Calculated properties

crystal & space group & system & method & remark & result & experiment \\
\hline
cubic lithium bismuthide & - & (001)-plane biaxial strain: +2.4%, cell clamped out of plane & GW (G0W0 from PBE) & - & calculated smallest direct gap 1.582 eV & - \\
tetragonal ordered Si2.5Ge0.5C2 & I-4m2 & +1% axial strain in the [001] direction & SCAN & - & density of states within about 0.2 eV of the Fermi level 0.141 states/eV per atom & - \\
Mn2AuGa & P4/mmm & - & GGA-PBE & - & net magnetic moment 0.00 μB/atom & - \\
rhombohedral ordered Sc0.5In0.5N & R-3m & (0001)-plane biaxial strain: +1%, cell clamped out of plane & PET-OMAD-S+D3(BJ) (machine-learned potential) & - & energy relative to the unstrained cell 3.536 meV/atom; mean in-plane stress, positive in tension 4.753 GPa & - \\
trigonal Fe2Co3Ni & P3m1 & (11-20) plane strained biaxially by +3% & GGA-PBE & - & density of states within about 0.2 eV of the Fermi level 1.101 states/eV per atom; spin polarisation near the Fermi level -66.88 %; largest spin moment on one atom 2.571 μB; energy relative to the unstrained cell 17.64 meV/atom; mean in-plane stress, positive in tension 9.230 GPa & - \\
trigonal ZrNbWC3 & P3m1 & - & GGA-PBEsol & - & volume 11.2 Å³/atom & - \\
trigonal Mg2ZnO3 & P-3m1 & (0001) plane strained biaxially by -1% & HSE06@PBE & - & calculated smallest direct gap 5.475 eV & - \\
orthorhombic Ta3S2 & Aem2 & (100) plane strained biaxially by +1.5% & GGA-PBE & - & volume 18.9 Å³/atom & unstrained Ta3S2 (Aem2): volume = 18.05 Å³/atom (diffraction) \\
trigonal Ga2Al4PAs5 & P3m1 & - & GFN1-xTB (tight binding) & without LO-TO splitting & highest zone-center phonon frequency 417 cm-1 & - \\
monoclinic Sc4YN5 & C2/m & - & PET-MAD-S 1.6+D3(BJ) (machine-learned potential) & - & volume 11.8 Å³/atom & - \\
tetragonal Co4Hf4Si7 & I4/mmm & (001) plane strained biaxially by +3% & SevenNet-0 (machine-learned potential) & - & energy relative to the unstrained cell 23.50 meV/atom; mean in-plane stress, positive in tension 8.716 GPa & - \\
rhombohedral ordered Hf0.4Zr0.6N & R-3m & - & revPBE & doubtful: it includes the strain energy of another functional's geometry & formation energy -1.58 eV/atom & - \\
monoclinic ordered NiGe0.25Si0.75 & P21/m & - & GGA-PBE & - & formation energy -0.42 eV/atom & - \\
tetragonal Ba2RuSnO6 & P4/mmm & +2% [100] uniaxial strain, lateral dimensions fixed & revTPSS & - & density of states within about 0.2 eV of the Fermi level 0.269 states/eV per atom; spin polarisation near the Fermi level -74.44 %; largest spin moment on one atom 1.503 μB & - \\
rock-salt titanium nitride & Fm-3m & - & GGA-PBE & - & elastic constant C44 163.7 GPa; Poisson's ratio (Hill average) 0.226; longitudinal speed of sound in a polycrystal 9.945 km/s; transverse speed of sound in a polycrystal 5.917 km/s; elastic Debye temperature 917.1 K & C44 = 163 GPa (cubic), Poisson's ratio = 0.25, longitudinal speed of sound = 9.4 km/s (Brillouin scattering), transverse speed of sound = 5.72 km/s (Brillouin scattering), Debye temperature = 636 K (B1, calorimetric, computed per mole of metal atoms only, low-temperature specific heat) \\
tetragonal strontium aluminum niobate (Sr2AlNbO6) & P4/mmm & - & r²SCAN & - & calculated band gap 0.86 eV & - \\
tetragonal CaSnCdO3 & P4mm & - & rev-vdW-DF2 & - & density 5.405 g/cm³; mean distance to the nearest neighbour 2.244 Å; lattice constant a 4.117 Å; lattice constant c 11.57 Å; mean distance from the Cd site to its 4 nearest neighbours 2.219 Å & - \\
K3ScV2O8 & P-3m1 & - & r²SCAN & - & largest spin moment on one atom 0.000 μB & - \\
InAlTe3 & Cm & - & PBE+D3(BJ) & - & formation energy -0.27 eV/atom & - \\
monoclinic tin tetrachloride (SnCl4) & P2/c & - & PBE+D3(BJ) & doubtful & hole mass (harmonic mean over directions) 1.998 m_e & - \\
SnGeBi4Te8 & - & sheet, +1.2% biaxial strain in its plane & r²SCAN & - & mean electron effective mass 0.12 m_e & - \\
Hf3NbO8 & I-42m & - & GGA-PBE & - & volume 11.2 Å³/atom & - \\
GaAlN2 & P3m1 & - & GGA-PBEsol & - & lowest optical phonon at the zone centre (negative if imaginary) 84.59 cm⁻¹; mean electronic relative permittivity 5.177; long-wavelength refractive index (mean over directions) 2.275; birefringence (extraordinary less ordinary index) 0.037 & Al0.5Ga0.5N (alloy, P63mc): electronic permittivity = 4.4 (film, in the basal plane, infrared ellipsometry) \\
GaAlSb2 & P-4m2 & - & PET-OMAD-S (machine-learned potential) & - & volume 28.8 Å³/atom & - \\